[r2SCAN meta-GGA] Ruddlesden-Popper Mn2Sr3O7: largest local moment = 2.41 Bohr magnetons, saturation magnetisation μ_0M_s = 0.00 T, energy of the lowest non-ferromagnetic order relative to the ferromagnetic state = -80 meV per magnetic atom
[r2SCAN meta-GGA] Be2Ir5MgB2 (Cmmm): volume per atom = 11.9 A^3/atom
[r2SCAN+U+rVV10] ZrMnBr6 (P-31c): largest local moment = 4.55 Bohr magnetons, saturation magnetisation μ_0M_s = 0.00 T, energy of the lowest non-ferromagnetic order relative to the ferromagnetic state = -1 meV per magnetic atom
[DFT (PBE)] CaBeF4 (I41/a): ΔH_f = -3.58 eV/atom
[r2SCAN+rVV10] BiLa3Se3 (Pm-3m): net spin moment = 0.00 μB/atom
[r2SCAN meta-GGA] AlOs3Y2 (R-3m): largest local moment = 0.51 Bohr magnetons, saturation magnetisation μ_0M_s = 0.14 T, abs(P(E_F)) = 37 %, energy of the lowest non-ferromagnetic order relative to the ferromagnetic state = 3 meV per magnetic atom
[r2SCAN meta-GGA] Al8Fe9Gd2 (R-3m): volume per atom = 14.7 A^3/atom
[r2SCAN meta-GGA] Cu2TlCsSe2 (P4mm): ΔH_f = -0.54 eV/atom
[the RPA on the volume (on PBEsol's orbitals)] K5I4Br (R-3m): RPA equilibrium volume = 41.61 A^3/atom
[r2SCAN meta-GGA] PtLaB (I4_1md): shear modulus = 26 GPa, Young modulus = 73 GPa
[a study of an altermagnet's splitting in HSE06 (with r2SCAN+U's k-mesh correction)] V2LaOF5 (P4/mmm) (remark: from a coarse k-mesh): average altermagnetic spin splitting (HSE06) = 0.307 eV
[DFT (PBE)] Co3Nb2MgSb3 (Cc): ΔH_f = -0.41 eV/atom
[r2SCAN+rVV10] Rb2AgAsSe4 (I-42m): ΔH_f = -0.68 eV/atom
[r2SCAN+rVV10] Ir2Ti2Ca3O12 (P1): largest local moment = 0.79 Bohr magnetons, saturation magnetisation μ_0M_s = 0.21 T, abs(P(E_F)) = 100 %, energy of the lowest non-ferromagnetic order relative to the ferromagnetic state = 27 meV per magnetic atom
[r2SCAN meta-GGA] Ag2IrGd6 (P-62m): volume per atom = 27.1 A^3/atom
[r2SCAN+rVV10] α-SnPbF4: ρ = 7.12 g/cc, ΔE vs. competing phases = -6 meV atom⁻¹, cohesion energy = 4.21 eV/atom; vs expt.: density = 6.57 g/cm³ (tetragonal, X-ray density)
[r2SCAN, harmonic] fluorite-type MgH2: r2SCAN-calculated lowest optical vibrational frequency at Γ (minus sign for imaginary modes) = 696 cm^-1, highest q = 0 phonon frequency from the analytic part of the r2SCAN dynamical matrix = 1178 cm^-1, lowest r2SCAN vibrational frequency among modes that double the unit cell (negative for an imaginary mode) = -1410 cm^-1, softest unstable phonon frequency calculated with the r2SCAN functional (negative, or 0 if there is none) = -1410 cm^-1, maximum phonon wavenumber at the r2SCAN level = 1361 cm^-1
[r2SCAN meta-GGA] KVO3 (C2/c): volume per atom = 15.0 A^3/atom; vs expt.: KVO3 (Pbcm): volume = 15.87 Å³/atom (diffraction)
[vdW-DF-cx] PtK2Se2 (Immm): net spin moment = 0.00 μB/atom
[r2SCAN meta-GGA] Rh2Os2W (P6_3/mmc): ρ = 17.96 g/cc, cohesion energy = 7.04 eV/atom, electronic density of states at the Fermi level N(E_F) = 0.86 per eV per atom
[r2SCAN meta-GGA] Pt3Th6Ba (P6_3mc): ΔH_f = -0.64 eV/atom
[HSEsol] SnTlCsBr6 (P4_2/mmc): theoretical bandgap energy = 2.31 eV
[DFT (PBE)] IrTa2B2 (P4/mbm): ΔH_f = -0.70 eV/atom
[vdW-DF-cx] Pd3Te4 (R-3m): volume per atom = 22.9 A^3/atom